formula, symmetry, system, functional, remark, result, experimental value
BiTi2NCl2, P-3m1, -, optB86b-vdW, -, crystal density 5.65 g/cm3; decomposition energy ΔE_d (compound minus competing phases) 108 meV atom⁻¹; density of states at the Fermi level 0.41 per eV per atom, -
monoclinic BiSBr, C2/m, -, "r2SCAN+rVV10 with independent particles and r2SCAN+rVV10's gap, where absorption reaches 1 per μm", "by direct transitions alone, 0.49 eV above the indirect gap", photon energy at which the absorption coefficient reaches 1 μm⁻¹ 2.20 eV, -
monoclinic TiOF₂, C2/m, -, r2SCAN, -, volume per atom 12.8 Å3/atom, -
hexagonal CaMg₂Bi₂, P6₃/mmc, compare: structure, RPBE, -, DFT-RPBE band gap energy E_g 0.13 eV, -
columbite-type SnO₂, -, -, r2SCAN, -, shear modulus 91 GPa; tensile modulus 238 GPa, "SnO2 (P42/mnm): Young's modulus 262 GPa (single crystal, Voigt-Reuss-Hill average of ultrasonic elastic constants); SnO2 (cassiterite (rutile structure), P42/mnm): shear modulus 101.8 GPa (298 K, isotropic average)"
tetragonal MgTiH₄, P4/mmm, -, r2SCAN, -, E_form -0.36 eV atom⁻¹, -
TiMnCo3Ge, P3m1, -, r2SCAN, -, largest atomic magnetic moment 3.31 Bohr magnetons; saturation magnetisation μ_0M_s 0.96 T; magnitude of the spin polarisation of the Fermi-level density of states 100 %; energy of the lowest non-ferromagnetic order relative to the ferromagnetic state 78 meV per magnetic atom, -
Na3BP2, C2/m, -, r2SCAN+rVV10, -, crystal density 1.81 g/cm3; decomposition energy ΔE_d (compound minus competing phases) 50 meV atom⁻¹; cohesive energy (E_coh) 3.22 eV atom⁻¹, "Na3BP2 (monoclinic, P21/c): density 1.696 g/cm³ (single crystal, X-ray density)"
Th2SnTe, R-3m, -, r2SCAN, -, volume per atom 32.6 Å3/atom, -
Sc2PtAu, P4/mmm, pH: 7, "a Pourbaix diagram (r2SCAN, with tabulated energies of ions and oxides)", -, "thermodynamic driving force for aqueous decomposition at pH 7 and a potential of 1.23 V 3.94 eV atom⁻¹; dissolved plus gaseous atom fraction on an O- and H-free basis (pH = 7, E = 1.23 V) 0.0 %; volume of oxygen-bearing solid decomposition products relative to the original volume at 1.23 V and pH 7 1.2", -
hexagonal Pt₂B, P6₃/mmc, -, r2SCAN, -, E_form -0.19 eV atom⁻¹, -
trigonal PbTaSeS, P3m1, -, r2SCAN, -, volume per atom 23.2 Å3/atom, -